DFT results

## orthorhombic Sr2AuZn3 [Fmmm]
r2SCAN meta-GGA results
density of states N(E) averaged over approximately E_F ± 0.4 eV: 0.588 states/eV per atom

## TiRhCo4 [F-43m], neutral Co vacancy, 24-atom cell
AM05 results
remark: doubtful
density of states N(E) averaged over approximately E_F ± 0.4 eV: 1.265 states/eV per atom
spin polarization near the Fermi level: -53.47 %
total spin moment per cell: 22.34 μ_B
largest local spin magnetic moment μ_spin: 1.528 μ_B

## MgAg6Bi [P-6m2], Au substituting for Ag (site 2 of 2), 1 in 18
r2SCAN meta-GGA results
density of states N(E) averaged over approximately E_F ± 0.4 eV: 0.321 states/eV per atom

## monoclinic La12AsPS10 [C2/m]
PET-OMat-S (machine-learned potential) results
Hill-averaged shear modulus G_H: 35.08 GPa
polycrystalline Young's modulus (Hill): 91.27 GPa
maximum zone-centre vibrational frequency of the computational cell: 260.1 cm-1
mixing energy relative to La6PS5 and La6AsS5 in the C2/m structure: 0.196 meV per atom
Poisson's ratio (Hill): 0.301
longitudinal wave speed c_L in a polycrystal: 4.697 km/s

## tetragonal MnFe4PdNi4 [P4mm]
DFT (PBEsol) results
density of states N(E) averaged over approximately E_F ± 0.4 eV: 0.941 states/eV per atom
spin polarization near the Fermi level: -24.00 %
largest local spin magnetic moment μ_spin: 3.054 μ_B

## Ni3CuAl2 [Cmmm]
EAM (force field) results
remark: doubtful: it relaxed to a cell whose proportions differ from the given one's by over 8%
atomic volume: 13.0 Å3/atom

## rhombohedral Mn3Fe3Ni [R3m], neutral iron-site vacancy (VFe) (next to 6 Fe, 5 Mn and 3 Ni), relative to the pure elements, supercell of 28 atoms
DFT (PBEsol) results
remark: doubtful
formation enthalpy: 2.39 eV

## orthorhombic AgCu7 [Cmmm], neutral copper-site vacancy (VCu) (site 3 of 3), 32-site supercell, μ_Cu at the Cu-rich limit
HSE06 hybrid DFT results
remark: doubtful: it includes the strain energy of another functional's geometry
formation enthalpy: 0.82 eV

## tetragonal Ba2HfS2Se2 [I4/mmm], (100) facet, t_film = 12.3 Å
TASK results
CBM depth below vacuum: 2.97 eV

## monoclinic AsOF [Cc], germanium-for-arsenic substitution (GeAs), 1/12 substitution
rVV10 results
remark: doubtful: differences from other cells or methods may come from unequal k-meshes, smearings or other settings
largest local spin magnetic moment μ_spin: 0.171 μ_B

## orthorhombic BaMg2S3 [Immm], neutral magnesium-site vacancy (VMg), 30-site supercell
DFT (PBEsol) results
remark: doubtful
total spin moment per cell: 0.271 μ_B
largest local spin magnetic moment μ_spin: 0.030 μ_B

## KNaPH [P3m1]
DFT (PBEsol) results
Hill-averaged shear modulus G_H: 9.55 GPa
polycrystalline Young's modulus (Hill): 24.45 GPa
C11: 46.59 GPa
C12: 19.15 GPa
C13: 4.10 GPa
C33: 29.03 GPa

## orthorhombic lanthanum scandium oxide [Pnma], phosphorus-for-oxygen substitution (PO) (5-fold site), x_P = 8.33%
HSE06 hybrid DFT results
unit-cell parameter a: 5.967 Å
lattice constant b: 8.209 Å
c-axis lattice parameter: 5.803 Å
⟨d_NN⟩ (dopant site, 2-fold coordination): 2.464 Å
relative change in mean atomic volume: 7.034 %

## orthorhombic YBO2Se [Cmc21]
SevenNet-0 (machine-learned potential) results
atomic volume: 20.0 Å3/atom

## monoclinic Lu2ScAlO6 [C2/m], neutral lutetium-site vacancy (VLu), 40-site supercell
HSE03 results
theoretical maximum gap around the Fermi energy: 4.120 eV
theoretical HOMO-LUMO gap: 0.124 eV
total spin moment per cell: 3 μ_B
largest local spin magnetic moment μ_spin: 0.792 μ_B

## monoclinic RbAgHgSe2 [C2/m], (010) facet, t_film = 4.4 Å
HSE06 hybrid DFT results
theoretical energy gap: 2.90 eV

## trigonal Zr6AuBi2 [P31m], hafnium-for-zirconium substitution (HfZr) (11-fold site), 1/18 substitution
r²SCAN+SOC results
remark: doubtful: it includes the strain energy of another functional's geometry
energy of substitution: 0.44 eV

## zinc-blende gallium(III) phosphide, calcium-for-gallium substitution (CaGa), 1/16 substitution
DFT (PBEsol) results
theoretical maximum gap around the Fermi energy: 1.419 eV
theoretical HOMO-LUMO gap: 0.000 eV
observed: undoped GaP (zinc blende, F-43m): band gap = 2.26 eV (indirect)

## TiNi4Au [F-43m], neutral Ni-on-Ti antisite, 24-atom cell
HSE06 hybrid DFT results
density of states N(E) averaged over approximately E_F ± 0.4 eV: 0.410 states/eV per atom
spin polarization near the Fermi level: -22.63 %
total spin moment per cell: 7.295 μ_B
largest local spin magnetic moment μ_spin: 1.066 μ_B

## rhombohedral Sr2PAt [R-3m]
PET-MAD-S 1.6 (machine-learned potential) results
bulk modulus B_0: 26 GPa

## rhombohedral AgCu [R-3m], cadmium-for-copper substitution (CdCu), 1/16 substitution
DFT (PBEsol) results
density of states N(E) averaged over approximately E_F ± 0.4 eV: 0.303 states/eV per atom

## Co2IrNi3GeSi5 [Pmm2]
revTPSS results
density of states N(E) averaged over approximately E_F ± 0.4 eV: 0.368 states/eV per atom
spin polarization near the Fermi level: -12.90 %
largest local spin magnetic moment μ_spin: 0.562 μ_B

## triclinic Zr3TiMo2N6 [P-1], neutral antisite molybdenum on the zirconium sublattice (MoZr) (site 2 of 2), relative to the pure elements, supercell of 36 atoms
HSE06 hybrid DFT results
remark: doubtful: it includes the strain energy of another functional's geometry
formation enthalpy: 2.75 eV

## rhombohedral FeCoNi3 [R3m], (11-20) facet, t_film = 8.6 Å
DFT-LDA results
workfunction: 4.29 eV

## orthorhombic Hf2SSe3 [Pmn21], two-dimensional structure, 1 layer thick
DFT-LDA results
remark: doubtful: it includes the strain energy of another functional's geometry
heat of formation: -1.37 eV per atom

## CdI2-type zirconium(IV) telluride, platinum-for-zirconium substitution (PtZr), 1/9 substitution
rVV10 results
remark: doubtful
density of states N(E) averaged over approximately E_F ± 0.4 eV: 0.348 states/eV per atom

## monoclinic MgAu2F8 [C2/m]
HSE06+D3 results
atomic volume: 14.1 Å3/atom
observed: MgAu2F8 (P21/c): volume = 14.02 Å³/atom (diffraction)

## monoclinic Ca2CdI6 [C2/m]
r²SCAN+D3(BJ) results
heat of formation: -1.72 eV per atom

## monoclinic MgAuAg3 [C2/c]
HSE06 hybrid DFT results
density of states N(E) averaged over approximately E_F ± 0.4 eV: 0.235 states/eV per atom

## orthorhombic ScZnSn [Pnma], neutral zinc-site vacancy (VZn), relative to the pure elements, supercell of 24 atoms
DFT-LDA results
remark: doubtful: it includes the strain energy of another functional's geometry
formation enthalpy: 0.50 eV

## MgZrN2 [I41/amd], (101) surface, 12.0 Å film
HSE06 hybrid DFT results
CBM depth below vacuum: 2.58 eV

## SrIn5 [P6/mmm], (10-10) surface, 9.0 Å film
DFT-LDA results
theoretical energy gap: 0.00 eV